SrIrZn₂ (R3m) was studied in PBEsol, where its compression modulus equals 68 GPa.
PtRh₂ (I4/mmm) was studied in PBEsol, where its compression modulus equals 293 GPa. As measured, Rh0.66Pt0.33 (fcc solid solution, Fm-3m) has a bulk modulus of 259 GPa (300 K, synchrotron XRD in diamond anvil cell).
KTaO₃ (Pm3̄m) (initial space group: Pm-3m) was studied in PBEsol, where its compression modulus equals 204 GPa. As measured, it has a bulk modulus of 235 GPa (cubic perovskite, adiabatic).
CdWN₂ (P6₃/mmc) was studied in PET-OMAD-S (machine-learned potential), where its compression modulus equals 220 GPa.
Within PET-OMat-S (machine-learned potential), Zr₂W₂C₃ (Imm2) is found to have a compression modulus of 243 GPa.
Sc₆AlN₇ (Immm) was studied in PBEsol, where its compression modulus equals 216 GPa.
Within PBEsol, TiV3 (P4/mmm) is found to have a compression modulus of 170 GPa.
Ni5Pb (Cmmm) was studied in PBEsol, where its compression modulus equals 183 GPa.
Within PBEsol, AlScGe₂O₇ (C2) is found to have a compression modulus of 153 GPa.
Na₄GaI₃Cl₂ (Cm) was studied in PET-MAD-S 1.6 (machine-learned potential), where its compression modulus equals 19 GPa.
LuSbO4 (I41/a) was studied in vdW-DF2 (remark: doubtful: the cell is unstable against strain in DFT), where its compression modulus equals 129 GPa.
Rb₂Na₂HgP₂ (R3̄m) was studied in PET-MAD-S 1.6+D3(BJ) (machine-learned potential), where its compression modulus equals 19 GPa.
Nb3CN2 (Amm2) was studied in PET-OMat-S (machine-learned potential), where its compression modulus equals 273 GPa.
AgInSnTe4 (I-4) was studied in PBEsol, where its compression modulus equals 28 GPa.
Ga₅P₃Se₃ (Pmm2) was studied in HSEsol, where its compression modulus equals 62 GPa.
Within HSE06, AlNb₂MoW₂ (C2/m) is found to have a compression modulus of 229 GPa.
Within PBEsol, BaMg₂P₂O₈ (P3̄) is found to have a compression modulus of 72 GPa.
Al₂B₅N₆P (R3m) was studied in PBEsol, where its compression modulus equals 251 GPa.
Ag₂MgSnCl₆ (R3) was studied in HSE06, where its compression modulus equals 36 GPa.
Mg₂CuAu₄ (I4/mmm) was studied in PET-OMat-S (machine-learned potential), where its compression modulus equals 94 GPa.
Within PBEsol, CuIn₃P₂Se₂ (P4̄m2) is found to have a compression modulus of 65 GPa.
Sn2ScSbS5 (R3m) was studied in r2SCAN+rVV10, where its compression modulus equals 30 GPa.
LuInGa₂N₄ (P3m1) was studied in PET-OMat-S (machine-learned potential), where its compression modulus equals 131 GPa.
LaIr3Pt2 (P6/mmm) was studied in PBEsol, where its compression modulus equals 234 GPa.